Computed values

Within DFT (PBEsol), the (010) surface of IrPtGeSi [Pmc21] (18.2 Å film) is found to have a work function of 4.93 eV.
Within DFT (PBE), As1 Br1 Cr1 Cu1(11-20) [R3m] (t_film = 5.6 Å) is found to have an ionization potential of 3.96 eV.
An In_Sn center in Ge1 O8 Si1 Sn2 [Cmmm] (site fraction 1/4) was studied in r2SCAN meta-GGA (remark: doubtful), where its substitution energy equals 2.16 eV.
A neutral Pb_Se center in rock-salt PbSe [Fm-3m] (32-atom supercell) was studied in DFT (PBE), where its mean outward shift of the defect site's first shell of neighbours equals 0.096 Å and its largest shift of a host atom equals 0.096 Å.
Br2 Cu1 Li1(100) [Pmn2_1] (t_film = 4.0 Å) was studied in DFT-LDA, where its calculated band gap equals 2.31 eV.
Within r2SCAN meta-GGA, a neutral Vac_Se center (site 3 of 4) in ordered Ta0.25Nb0.75Se2 [P2/m] (24-atom supercell) is found to have a mean outward shift of the defect site's first shell of neighbours of 0.341 Å and a largest shift of a host atom of 0.388 Å.
C6 Hf2 Si3 Ti1 [Cm] was studied in PET-MAD-S 1.6+D3(BJ) (machine-learned potential), where its volume equals 12.5 Å³ per atom.
Within r2SCAN meta-GGA, Au1 Pd1(11-20) [R-3m] (t_film = 5.6 Å) (remark: doubtful: it includes the strain energy of another functional's geometry) is found to have a surface energy of 1.47 J/m².
Co3 Cu1 Ni2 [P-3m1] was studied in DFT (PBE), where its energy of formation equals 0.01 eV per atom.
Al1 Ga1 O3 [R3c] was studied in HSE06@PBE, where its calculated band gap equals 5.69 eV. As measured, Al1 Ga1 O3 (alloy, R-3c) has a band gap of 6.45 eV (film, XPS energy-loss onset).
Within PET-MAD-S 1.6 (machine-learned potential), Nb1 Ta2 Te6(010) [C2/m] (t_film = 3.6 Å) is found to have a surface energy of 0.37 J/m².
A freestanding sheet of Bi1 Sb3 Se1 Te5 [Cm] (layer count 1) was studied in DFT-LDA (remark: doubtful), where its ionization potential equals 5.25 eV.
Within DFT (PBE), an As_O center in cubic BaZrO3 [Pm-3m] (As doping level: 16.7%) is found to have a mean distance from the doped site to its 2 nearest neighbours of 2.694 Å and a change in volume per atom of 14.43 %.
A neutral H_i center in N1 Pa1 [Fm-3m] (32-atom supercell, Pa-rich conditions) was studied in r2SCAN meta-GGA, where its defect formation energy equals 0.56 eV.
Within DFT (PBEsol), a neutral Vac_Si center (next to 1 Ge, 1 Si and 2 Sn) in ordered Sn0.25Ge0.125Si0.625 [P-42m] (32-atom supercell, elemental reference states) is found to have a defect formation energy of 1.96 eV.
Within optB86b-vdW, Cd1 Mg4 Se1 Te4 [R-3m] is found to have a density of states within about 0.4 eV of the Fermi level of 0.140 states/eV per atom.
Within DFT (PBE), Ni1 Si2 Ti1 [Pmn2_1] is found to have a density of states within about 0.2 eV of the Fermi level of 0.371 states/eV per atom.
Nowotny–Juza LiCdAs(110) (t_film = 6.7 Å) was studied in PBEsol+D3(BJ) (remark: doubtful: it includes the strain energy of another functional's geometry), where its surface energy equals 0.86 J/m².
WC-type TaAs was studied in DFT (PBEsol), where its volume equals 17.1 Å³ per atom.
Within DFT-LDA, an O_N center (site 1 of 2) in As1 Ga5 N2 P2 [Cm] (site fraction 1/6) is found to have a density of states within about 0.4 eV of the Fermi level of 0.114 states/eV per atom.
Within DFT (PBEsol), C1 Ge1 Si1 Sn1(11-20) [R3m] (t_film = 3.8 Å) is found to have an electron affinity of 4.10 eV.
Within DFT-LDA, Hf1 S4 Sn1(110) [Imma] (t_film = 10.3 Å) is found to have an ionization potential of 6.42 eV.
Within PET-OMat-S (machine-learned potential), a Nb_W center in Mo1 N3 Ta1 W1 [R3] (+0.75% biaxial strain in the (0001) plane, 1/4 doping) is found to have a substitution energy of -1.91 eV.
Within DFT (PBEsol), a Hf_Zr center in S1 Si1 Zr1 [P4/nmm] (-2.4% biaxial strain in the (001) plane, 1/8 doping) is found to have a lattice constant a of 3.438 Å, a lattice constant c of 8.163 Å, a mean distance from the doped site to its 9 nearest neighbours of 2.699 Å and a change in volume per atom of -0.239 %.
Within DFT (PBEsol), a Ga_Fe center in Fe1 Ni3 [I4/mmm] (site fraction 1/8) is found to have a substitution energy of -0.85 eV.
Within DFT (PBE), Ge1 O8 Si2 Sn1 [Pmmm] (remark: doubtful: the cell and its end members may not have kept one structure) is found to have an energy of mixing from SnSi3O8 and SnGe3O8 in the Pmmm structure of 40.15 meV/atom.
Within optB86b-vdW, a freestanding sheet of Mo2 S1 Se6 Te1 W2 (remark: doubtful: it includes the strain energy of another functional's geometry) is found to have an energy of mixing from WMoSe3Te and WMoSe3S as such sheets of -2.982 meV/atom.
Within r2SCAN meta-GGA, Y2TaNbO8 [C2] is found to have a mean electron mass of 3.10 electron masses.
Ti2CO [R-3m] was studied in DFT (PBEsol), where its lattice constant a equals 3.004 Å and its lattice constant c equals 15.01 Å.
Fe2 Ni3 [C2/m] was studied in EAM (force field), where its bulk modulus equals 240 GPa.
Within LAK, the (110) surface of SnPbS2 [P4/mmm] (11.8 Å film) is found to have an ionization potential of 4.20 eV.
Within HSE06@PBE, CdZnTe2 [R3m] is found to have a calculated smallest direct gap of 1.537 eV.